DFT results

We ran spin-polarised G₀W₀@r2SCAN on CrVO4-type VPO4 (Cmcm) (start: r²SCAN) and found that its energy of the lowest unoccupied d state above the CBM (G0W0 from r2SCAN) is 0.00 eV. When Sc6ZnTe2 (Pnma) is calculated with r2SCAN, the heat of formation is -0.71 eV/atom. We ran r2SCAN on Tb3Pt4Ga7 (C2/m) and found that its theoretical density is 11.36 g/cm^3, its ΔE vs. competing phases is 20 meV/atom and its density of states at the Fermi level is 0.44 per eV per atom. We ran r2SCAN+rVV10 on the (0 0 1) KAu₃In₄ surface (P4/mmm) and found that its electron work function is 2.26 eV. We ran r2SCAN on FeCo₂ (P4/mmm) and found that its net magnetization is 2.21 μB/atom. As measured, MnUO4 (Imma) has a volume of 13.06 Å³/atom (diffraction). We ran r2SCAN+U on MnUO₄ (Imma) and found that its volume per atom is 13.0 Å³ per atom. We ran r2SCAN on NbMnSi (P-62m) and found that its largest local moment is 2.82 μ_B, its magnetization is 0.00 T, its absolute spin polarisation at the Fermi level is 0.00 % and its ferromagnetic stabilization energy relative to the lowest competing magnetic order is -80 meV per magnetic atom. We ran r2SCAN+rVV10 on SnGeSe2 (Pm) and found that its net magnetization is 0.00 μB/atom. We ran r2SCAN+rVV10 on the (1 1 -1) beta-TaON surface (P2₁/c) and found that its ionisation energy is 6.58 eV. When Y2ScS3 (P-3m1) is calculated with r2SCAN+rVV10, the volume per atom is 19.8 Å³ per atom. When BaYCuTe₃ (Cmcm) is calculated with HSE06, the calculated minimum vertical gap between the valence and conduction bands is 1.53 eV, the theoretical density is 5.91 g/cm^3 and the ΔE vs. competing phases is -38 meV/atom. When A15 Zr₃Au is calculated with r2SCAN+rVV10, the incompressibility is 128 GPa. We ran r2SCAN on CeV₂O₅ (Pbam) (temperature: 300) (remark: without scattering by electrons or spins) and found that its LTC in the direction of easiest heat flow at 300 K from the phonon Boltzmann equation at the r2SCAN level is 6.98 W/(m·K), its Tr(κ_L)/3 of the isotopically pure material at 300 K (BTE, r2SCAN functional) is 5.56 W/(m·K), its lattice contribution to the thermal conductivity along a at 300 K (Boltzmann transport, r2SCAN functional) is 4.78 W/(m·K), its r2SCAN lattice thermal conductivity κ_L in the b direction at 300 K from the phonon Boltzmann equation is 6.98 W/(m·K) and its c-axis lattice thermal conductivity at 300 K from the Boltzmann transport equation with r2SCAN is 4.90 W/(m·K). In the lab, Ca3Al2O6 (Pm-3m) shows a volume of 13.43 Å³/atom (diffraction). When Ca₃Al₂O₆ (R-3) is calculated with r2SCAN+rVV10, the volume per atom is 13.5 Å³ per atom. We ran r2SCAN on CaYCu₃ (Cmcm) (wavelength: 633, thickness: 10) and found that its CIE b* is 15, its C* is 15, its solar absorptance of a flat surface is 30 %, its daylight transmittance at a film thickness of 10 nm is 46 %, its width of the hyperbolic energy window is 0.00 eV and its 633 nm reflectivity contrast between light polarizations is 12 points. When rhombohedral BiFeO₃ is calculated with r2SCAN+U+rVV10, with HSE06's ε∞, the max. Gamma-point phonon frequency (incl. LO/TO splitting) is 663 cm⁻¹. When MgW3N4 (Pm-3m) (start: r²SCAN) is calculated with G₀W₀@r2SCAN, the G0W0 electron lifetime at 2 eV is 3.1 fs, the G0W0 electron inelastic scattering length at 2 eV is 1.43 nm, the G0W0 quasiparticle lifetime of holes 2 eV below the Fermi level is 3.2 fs, the G0W0 hole inelastic mean free path at 2 eV is 2.7 nm and the G0W0 electron inelastic scattering length at 5 eV is 0.9 nm. We ran strained cells' levels (r2SCAN, without spin-orbit coupling) on Cu₂Ga₂Te₃S (C2) and found that its hole deformation potential Ξ_h is 2.0 eV. We ran r2SCAN on the (1 1 1) Sc₄Hf₃O₁₂ surface (P-1) and found that its surface energy γ is 1.02 J/m^2. Experimentally, SnS2 (P-3m1) has an electronic permittivity of 5.7 (along c, infrared reflectivity). We ran r2SCAN on SnS2 (R-3m) and found that its electronic contribution to the dielectric constant from r2SCAN is 6.69. When ZnO (P6₃mc) is calculated with r2SCAN, the volume per atom is 11.8 Å³ per atom. We ran r2SCAN on ZrWMo (Imma) and found that its theoretical density is 11.19 g/cm^3, its ΔE vs. competing phases is 4 meV/atom, its E_coh per atom is 6.55 eV/atom and its density of states at the Fermi level is 0.46 per eV per atom. We ran r2SCAN+U on Cu₃Nb₂O₈ (P-1) and found that its volume per atom is 11.5 Å³ per atom. We ran r2SCAN+rVV10 on InSbSe4 (P2/m) and found that its plasma frequency along the a axis is 0.73 eV, its plasma energy along the b direction is 1.05 eV, its ħω_p,c is 0.84 eV and its largest principal value of the plasma frequency tensor is 1.05 eV.